Computed values

tetragonal LaCoGe(001) [P4/nmm] by r²SCAN+rVV10 → WF 2.20 eV
CaPd5 [P6/mmm] by r2SCAN → E_form -0.37 eV atom⁻¹
AcRhN [P4/mmm] by r2SCAN → V/N 19.6 A^3/atom
InP doped with cadmium to a concentration of 1×10¹⁵ cm⁻³ at a strain of +0.5% by effective-mass theory with HSE06 parameters and dopant level (remark: the next with an even envelope) → energy splitting to the next level 24.3 meV
2H-tantalum(IV) sulfide by rev-vdW-DF2 → V/N 19.1 A^3/atom; vs measured: volume 19.18 Å³/atom (diffraction)
orthorhombic LuGaGeO5 [Pbam] by r2SCAN → E_form -2.57 eV atom⁻¹
rock-salt rubidium hydride by r2SCAN → calculated band-gap energy 3.32 eV; vs measured: optical gap 4.91 eV (at an unstated temperature, by optical transmission)
hexagonal Mg3AlP3 [P6_3mc] by r2SCAN → density 2.27 g cm⁻³, E_hull (compound itself excluded from the hull) 133 meV atom⁻¹, cohesive energy 3.37 eV atom⁻¹
hexagonal close-packed metallic lead by PBE → density 10.81 g cm⁻³, E_hull (compound itself excluded from the hull) 17 meV atom⁻¹, cohesive energy 2.93 eV atom⁻¹, density of states at the Fermi energy 0.57 per eV per atom; vs measured: Pb (Fm-3m): density 11.34 g/cm³ (at STP); Pb (fcc, Fm-3m): cohesive energy 46.3 kcal/mol (latent heat of sublimation)
orthorhombic SrCuPS4 [Ama2] by r2SCAN → net spin moment 0.00 μ_B/atom
Si(111) with mixed As/CH3/Sb termination (1/3 ML each) under +1.4% strain by PBEsol (remark: counted from the hydrogen-terminated face) → surface stress change Δτ 0.319 N/m
tetragonal Li4OI2 [I4/mmm] by r²SCAN+D4 → net spin moment 0.00 μ_B/atom
tetragonal ThGa2 [I4_1/amd] by PBE → V/N 22.4 A^3/atom; vs measured: volume 22.10 Å³/atom (diffraction)
crystal of MoTe2 grown at anion share 0.35 and a temperature of 800 °C, with zirconium doping of 10^19.8 per cm³ by VASP (PBEsol) → log10 p (cm^-3) 19.65, acceptor depth 0.103 eV, log₁₀(solubility/cm⁻³) 19.18, thermodynamic supersaturation 0.186 eV
tetragonal YPt3B(001) [P4mm] by RPBE → E_ads(H) from RPBE -0.07 eV, CH3 adsorption energy (RPBE) 0.81 eV, H adsorption energy minus CH3 adsorption energy (RPBE) -0.88 eV
rhombohedral KTiS2 [R-3m] by PBE → largest local moment 0.74 μB, net magnetization 0.00 T, magnitude of the spin polarization at the Fermi level 0.0 %, energy gain of the FM state over the most stable alternative spin configuration -2 meV per magnetic atom
tetragonal SrSnN2 [I-42d] by r2SCAN → E_form -0.49 eV atom⁻¹
orthorhombic CdP2H6I2 [Cmc2_1] by r²SCAN+rVV10 → V/N 20.3 A^3/atom
monoclinic Th2Rh2Pb [C2/c] by r2SCAN → net spin moment 0.00 μ_B/atom
monoclinic Ca2YF7 [C2], site: Ca1 by PBEsol ΔSCF, scaled to measurement → estimated position of the lowest-energy 4f–5d absorption of trivalent cerium 3.96 eV
tetragonal NaIr2P2(001) [I4/mmm] by r2SCAN → WF 1.85 eV
triclinic Cu5Ga3S7 [P1] by r2SCAN → net spin moment 0.00 μ_B/atom
tetragonal BaSc2Ti3Ru4(001) [P4/nmm] by r2SCAN → WF 2.94 eV
monoclinic RuAsTe [P2_1/c] by r²SCAN+rVV10 → density 8.52 g cm⁻³, E_hull (compound itself excluded from the hull) -51 meV atom⁻¹, cohesive energy 4.58 eV atom⁻¹; vs measured: density 8.58 g/cm³ (arsenopyrite type, 298 K, X-ray density)
In2O3: In2O3 with 2 Sn added and 3 In removed, in charge state −1, structure 4584dd by our DFT code (PBEsol) → energy relative to the initial configuration -0.39 eV
LiBaAs [P-6m2] by the study of doping limits (r²SCAN+rVV10, against HSE06's band edges) → n-type dopability limit below the conduction-band minimum (CBM) -0.62 eV, VBM-referenced Fermi energy at the hole-doping limit -0.28 eV
tetragonal CaZnSe2 [P-4m2] by r²SCAN+rVV10 → calculated smallest direct gap 0.69 eV
cubic YAuSb(331) [F-43m] by r²SCAN+rVV10 → surface formation energy 0.66 J/m^2
orthorhombic BaYb3Si5 [Cmcm] by r²SCAN+rVV10 → density 6.60 g cm⁻³, E_hull (compound itself excluded from the hull) 50 meV atom⁻¹, cohesive energy 4.29 eV atom⁻¹, density of states at the Fermi energy 0.75 per eV per atom
hexagonal Th5Sn4 [P6_3/mcm] by PBE → V/N 29.9 A^3/atom; vs measured: volume 28.83 Å³/atom (diffraction)
orthorhombic CaInCl3 [Cmcm] by r2SCAN → density 3.04 g cm⁻³, E_hull (compound itself excluded from the hull) 0 meV atom⁻¹, cohesive energy 3.71 eV atom⁻¹
Pt/Co/Ir(111), 150 °C by our DFT code (PBE) → min. ΔE_ex with the 2nd layer 0.85 eV, ν_M–CO (atop) 446 cm⁻¹, T_desorption 296 K, fractional coverage of CO 0.20 ML